Computed values

| Crystal | Space group | Theory | Remark | Atomic volume [Å³/atom] | observed |
|---|---|---|---|---|---|
| zinc-blende boron antimonide | - | PET-OMAD-S+D3(BJ) (machine-learned potential) | - | 17.3 | - |
| MnNiTi2O6 | R3 | PET-OMat-S (machine-learned potential) | not the ground state | 10.8 | - |
| Ga2GeSiO7 | Cm, #8 | r2SCAN+D3(BJ) | - | 10.9 | - |
| Zn3MgF8 | Immm, #71 | SevenNet-l3i5+D3(BJ) (machine-learned potential) | - | 11.8 | - |
| zirconium disilicide | Fddd, #70 | DFT (PBEsol) | - | 16.2 | ZrSi2 (Cmcm): volume 16.71 Å³/atom (diffraction) |
| MoWNbSi6 | Fmm2, #42 | PET-OMat-S (machine-learned potential) | - | 14.0 | - |
| iridium | - | DFT-LDA | - | 13.9 | volume 14.15 Å³/atom (diffraction) |
| Si2CSn | R3m, #160 | MACE-MPA-0 (machine-learned potential) | - | 18.4 | - |